Simulation summary

## Pt2Mo-type VNi2 (space group Immm), +2% uniaxial strain along [100], other dimensions held
MEAM (force field) results
remark: doubtful: it relaxed to a cell whose proportions differ from the given one's by over 8%
E_strain: 4.261 meV per atom
uniaxial normal stress (compression negative): 5.497 GPa

## anatase TiO2, uniaxial [110] strain of +2%
PET-OMat-S+D3(BJ) (machine-learned potential) results
volume per atom: 12 Å3/atom
observed: unstrained TiO2 (I41/amd): volume = 11.17 Å³/atom (diffraction)

## monoclinic NbTaO5 (space group Pm), biaxial ε_∥ = -1%, (001) plane
DFT (PBEsol) results
volume per atom: 14 Å3/atom

## monoclinic Cu2HgCa3O6 (space group P2/m)
SevenNet-0 (machine-learned potential) results
lowest zone-center optical phonon frequency (negative if imaginary): -107.1 cm-1

## Ga2AsBr (space group R3m), +1% biaxial strain in the (0001) plane
PBE0@PBE results
remark: doubtful: the step to a band edge, which was taken from another method's bands, may not hold here
calculated band gap: 2.2 eV

## tetragonal WTiO5 (space group I4mm)
DFT (PBEsol) results
remark: doubtful
hole eff. mass (directional harmonic avg.): 1.419 m0

## monoclinic Sn6SSe3Te2 (space group C2/m), biaxial ε_∥ = -2.4%, (001) plane
DFT (r2SCAN) results
E_strain: 9.335 meV per atom
half-trace of the in-plane stress tensor (compression negative): -2.181 GPa

## Al3AsBi2 (space group P3m1), on the lattice of Al3AsSb2
DFT (r2SCAN) results
remark: without LO-TO splitting
highest-frequency Γ mode without LO–TO splitting: 374 cm-1

## TiSn3S5Se3 (space group P3m1), +1.2% uniaxial strain along [1-100]
PBE+D3(BJ) results
volume per atom: 23 Å3/atom

## monoclinic RuO4 (space group C2/c), uniaxial [001] strain of +0.8%
rev-vdW-DF2 results
remark: doubtful
hole eff. mass (directional harmonic avg.): 4.516 m0

## orthorhombic Ni4CoMn3 (space group Cmmm), biaxial ε_∥ = +1.6%, (001) plane
DFT (PBE) results
maximum first-shell Co–neighbour separation r_max: 2.691 Å
lattice strain Δd/d_0 of the (001) planes: -1.149 %

## tetragonal Bi2Fe2Rb (space group I4/mmm), AFM, alternating (100) planes
DFT (r2SCAN) results
electronic DOS in a window of about ±0.4 eV centered on the Fermi energy: 0.589 states/eV per atom
max. atomic spin moment m_s: 2.843 Bohr magnetons

## PtRuNi2Si4 (space group Pm)
DFT (r2SCAN) results
calculated band gap: 0.0 eV

## rock-salt LiBr (space group Fm-3m), +3.6% shear strain between [001] and [110]
DFT (PBEsol) results
calculated lowest direct band-gap energy E_dir: 4.855 eV
observed: unstrained LiBr (rock salt, Fm-3m): band gap = 7.6 eV (mostly low-temperature values)

## trigonal Al4Se3S (space group P3m1), biaxial ε_∥ = -0.8%, (0001) plane
PBE+D3(BJ) results
remark: without LO-TO splitting
highest-frequency Γ mode without LO–TO splitting: 476 cm-1

## monoclinic SnGaYMgN4 (space group Pm), at the lattice parameters of MgInGaSnN4
PET-OMat-S (machine-learned potential) results
modulus of rigidity (Hill average): 45.94 GPa
isotropic Young's modulus in the Voigt–Reuss–Hill (VRH) scheme: 124.3 GPa

## HMnO2 (space group P21/c)
DFT (LDA) results
shortest center-to-vertex distance in the O coordination polyhedron: 1.165 Å
maximum first-shell O–neighbour separation r_max: 1.239 Å

## monoclinic AlIn3Cu4O8 (space group C2/m), biaxial ε_∥ = -0.75%, (001) plane
DFT (PBEsol) results
a: 11.52 Å
lattice constant b: 3.157 Å
c-axis length: 11.24 Å
ρ: 6.181 g/cm3
average distance from each atom to its closest neighbor: 1.891 Å
shortest center-to-vertex distance in the Cu coordination polyhedron: 1.805 Å

## hexagonal SnC (space group P63mc), initial space group P63mc, form 1
DFT (r2SCAN) results
volume per atom: 16 Å3/atom

## TaNbC2 (space group R-3m)
r2SCAN+rVV10 results
electronic DOS in a window of about ±0.2 eV centered on the Fermi energy: 0.324 states/eV per atom
average v_F: 7.876 10⁵ m/s

## rhodochrosite (MnCO3), (10-10) in-plane biaxial strain of -1.5%, no out-of-plane cell relaxation
MACE-MPA-0 (machine-learned potential) results
E_strain: 3.396 meV per atom
half-trace of the in-plane stress tensor (compression negative): -3.385 GPa

## LiCNS (space group P63mc)
PBEsol0 results
calculated lowest direct band-gap energy E_dir: 6.414 eV

## HfSn3O6 (space group P4/mmm), at 2 GPa
optB88-vdW results
calculated lowest direct band-gap energy E_dir: 1.943 eV

## Al3As2Sb (space group I-4m2), on the lattice of Ga3As2Sb
PBE0 results
calculated band gap: 2.5 eV